Simulation summary

DFT (LDA) run on Pb2Cd2SnSe5 (010) surface (No. 166), 8.4-Å-thick slab (remark: doubtful: it includes the strain energy of another functional's geometry) finished: surface energy = 0.46 J m⁻²
HSE06+D3(BJ) run on Bi2OS2 (No. 67), point defect Si_S (4-fold site), site fraction 1/12 (remark: doubtful: the cell isn't fully relaxed) finished: theoretical E_gap (HOMO-LUMO) = 0.000 eV, total magnetization of the cell = 1 Bohr magnetons, maximum site-projected spin moment = 0.399 Bohr magnetons
DFT-PBEsol run on Sc3Pt2Ag3 (No. 189) finished: cell volume per atom = 18.3 A^3/atom
rev-vdW-DF2 run on Sb2Te5 (No. 12) finished: incompressibility = 15 GPa
PET-OMat-S (machine-learned potential) run on MnCo2Ga3 (P4/mmm) (remark: without LO-TO splitting) finished: top zone-centre optical mode = 246 cm^-1
DFT-PBEsol run on FeCo3Si4 (No. 146), point defect Ga_Si (next to 6 Co, 1 Fe and 6 Si), site fraction 1/16 finished: near-Fermi-level density of states (DOS, window half-width ≈ 0.4 eV) = 0.618 states/eV per atom, spin polarisation of the electronic states near the Fermi level = -24.21 %, total magnetization of the cell = 4.691 Bohr magnetons, maximum site-projected spin moment = 0.480 Bohr magnetons
HSE06+D3 run on Hf4SSe6Te (Cm), sheet, 1 layer finished: theoretical direct band gap = 0.966 eV
DFT (r2SCAN) run on CaZn7O8 (No. 156) finished: a = 6.620 Å, lattice constant c = 5.261 Å
DFT (r2SCAN) run on PtPd2Te6 (No. 164), point defect I_Te (site 2 of 3), site fraction 1/24 finished: a = 4.066 Å, lattice constant c = 16.06 Å, ⟨dNN⟩ (dopant site, 3-fold coordination) = 2.863 Å, per-atom volume change ΔV/V0 = 1.351 %
HSE06+D3(BJ) run on InGa7TeSe7 (P3m1), Cl substituting for Se (site 3 of 7), 1 in 21 finished: theoretical widest gap in the density of states around EF = 1.169 eV, theoretical E_gap (HOMO-LUMO) = 0.000 eV, maximum site-projected spin moment = 0.074 Bohr magnetons
DFT (r2SCAN) run on Ti2Pt3Pd3 (P63/mmc) finished: near-Fermi-level density of states (DOS, window half-width ≈ 0.4 eV) = 0.356 states/eV per atom
r²SCAN+SOC run on MgAu8Ga2 (No. 2), neutral point defect Ga_i, 33-atom host supercell, chemical potentials taken from the elemental phases (remark: doubtful: it includes the strain energy of another functional's geometry) finished: defect formation enthalpy ΔHf = 0.50 eV
r²SCAN+rVV10 run on HfZr6Ti5Fe2Se4 (No. 8) finished: near-Fermi-level density of states (DOS, window half-width ≈ 0.4 eV) = 0.713 states/eV per atom, alloy formation enthalpy from the P31m parent compounds Hf3Zr3FeSe2 and Zr3Ti3FeSe2 = 13.70 meV/atom
PET-OMat-S (machine-learned potential) run on Y2PdGa (No. 123) finished: incompressibility = 74 GPa
PET-OMAD-S+D3(BJ) (machine-learned potential) run on Sb2Se3 (No. 14) (remark: doubtful) finished: cell volume per atom = 24.3 A^3/atom [observed: Sb2Se3 (Pnma): volume = 27.09 Å³/atom (diffraction)]
DFT-PBEsol run on Hf3Ru2Pd, (101)-cut slab, approx. thickness: 12 Å, orientation: {310} (parent cubic basis), substitution: Co for outermost Ru finished: theoretical E_gap = 0.00 eV